First-principles data

Compound & Space group & System & Theory & Remark & Result & measured \\
\hline
AsSF & P21/m & self-trapped hole (STH) & r²SCAN+rVV10 & no self-trapped carrier was found & trapping energy 0.00 eV & - \\
ScSe5 & Cmcm & (001) surface, ending in Se over Se and ScSe & r²SCAN+rVV10 & - & outer atoms move out from slab middle (Se) -0.59 Å & - \\
Ga2TeSe2 & I41md & - & r²SCAN+rVV10 & - & volume 28 Å³/atom & volume 28.26 Å³/atom (diffraction) \\
Zn2MnTa2O8 & C2/c & (010) surface, ending in 4 O over 2 O, from the bulk band edges & HSE06 hybrid DFT & - & ionization energy 6.5 eV & - \\
BaAl2O(BO3)2 & R32 & beryllium substituting for boron, in the growth that favours it most & r²SCAN with HSE06 band edges & further charges may be stable & formation energy with Fermi level in mid gap 1.03 eV & - \\
FePS & P21/c & chlorine substituting for sulfur, in the growth that favours it most & r²SCAN with HSE06 band edges & - & formation energy with Fermi level at valence band top (charge +1) 1.22 eV; formation energy with Fermi level at valence band top (charge 0) 1.96 eV; formation energy with Fermi level at valence band top (charge -1) 3.30 eV & - \\
BeO & P42/mnm & cobalt substituting for beryllium & r²SCAN with HSE06 band edges & - & unpaired electrons (charge +2) 5; unpaired electrons (charge +1) 4; unpaired electrons (charge 0) 3; unpaired electrons (charge -1) 2; unpaired electrons (charge -2) 1; unpaired electrons (charge -3) 0.00 & - \\
Y2Ni2In & Cmmm & (110) facet, Y termination above Ni & r2SCAN meta-GGA & - & outer atoms move out from slab middle (Y) -0.12 Å & - \\